DFT results

DFT (PBEsol) run on TiTaWN3 (Pm) finished: density of states within about 0.4 eV of the Fermi level = 0.209 states/eV per atom
PBE0@PBE run on BaPb2As2O8 (P1), (010) plane strained biaxially by +1% finished: computed smallest direct gap = 5.693 eV
HSE06 hybrid DFT run on ScCuOTe (Pmm2), biaxially strained by +3% in the (001) plane, cell otherwise fixed finished: computed band gap = 0.47 eV
r2SCAN meta-GGA run on Sc4YN5 (Immm) finished: hole mass (harmonic mean over directions) = 0.360 m_e, shear modulus (Hill average) = 154.6 GPa, Young's modulus (Hill average) = 369.1 GPa, Poisson's ratio (Hill average) = 0.194, longitudinal speed of sound in a polycrystal = 9.340 km/s
HSE06@PBE run on alpha-cesium tin bromide, +1% strain applied along the [110] axis finished: computed band gap = 1.23 eV
DFT (PBE) run on Al7P2As5 (R3m), (0001) plane strained biaxially by +1% finished: mean electron effective mass = 0.34 m_e
DFT (PBE) run on scandium niobate (Cmmm), strained +1.2% in shear between [100] and [001] finished: mean electron effective mass = 0.84 m_e
DFT-LDA run on KTi2CP (P4mm), (110) plane strained biaxially by -2.25% (remark: without LO-TO splitting) finished: highest zone-center phonon frequency = 637 cm-1
DFT (PBEsol) run on TiNbSi2 (Immm), (001) plane strained biaxially by +1% finished: longest distance from Si to its first shell of neighbours = 2.948 Å, strain normal to the (001) plane = -0.984 %
GFN1-xTB (tight binding) run on W2Mo2Se7Te (Pm) finished: volume = 19.4 Å³/atom
DFT (PBE) run on Si3GeSn2 (Imm2), (001) plane strained biaxially by -1% finished: volume = 25.3 Å³/atom
DFT-LDA run on KO3Cl phase II (R3m) finished: volume = 14.7 Å³/atom; vs observed: KO3Cl (P21/m): volume = 17.05 Å³/atom (diffraction)
PET-OMAD-S (machine-learned potential) run on Sc7AlN8 (Cmmm) finished: lowest optical phonon at the zone centre (negative if imaginary) = 156.8 cm⁻¹
r2SCAN meta-GGA run on Lu4PdGe8 (Pmm2) finished: density of states within about 0.4 eV of the Fermi level = 0.319 states/eV per atom
DFT (PBE) run on Sr2TiRuO6 (P4/mmm), in the Sr2HfRuO6 lattice finished: density of states within about 0.2 eV of the Fermi level = 0.266 states/eV per atom, spin polarisation near the Fermi level = -47.78 %, largest spin moment on one atom = 1.357 μB
PBE+D3(BJ) run on Li2PbSiO4 (Pmmm) finished: volume = 10.5 Å³/atom
r2SCAN meta-GGA run on PtSb (F-43m) finished: formation energy = -0.18 eV/atom; vs observed: PtSb (P63/mmc): formation enthalpy = -105 kJ/mol (298.15 K, direct synthesis calorimetry)
DFT-LDA run on simple cubic silicon finished: volume = 15.7 Å³/atom; vs observed: Si (Fd-3m): volume = 20.02 Å³/atom (298 K, diffraction)
DFT-LDA run on WPt (P4/mmm) finished: formation energy = -0.22 eV/atom
PBE0@PBE run on Mg3CTe (Pm-3m), (001) plane strained biaxially by -1.6% finished: computed band gap = 1.89 eV
MACE-MPA-0 (machine-learned potential) run on ZrTaV2Si4 (Pmmm) finished: lowest optical phonon at the zone centre (negative if imaginary) = -125.6 cm⁻¹
HSEsol run on hafnium trichloride (P6_3/mcm) finished: computed band gap = 0.00 eV
DFT (PBE) run on Fe3GaP (Pm-3m) finished: density of states within about 0.2 eV of the Fermi level = 0.530 states/eV per atom, spin polarisation near the Fermi level = -10.48 %, largest spin moment on one atom = 2.143 μB
DFT-LDA run on In2PCl (P-6m2) (remark: doubtful: the gap is so narrow that the bands may be crossed or inverted) finished: computed band gap = 0.03 eV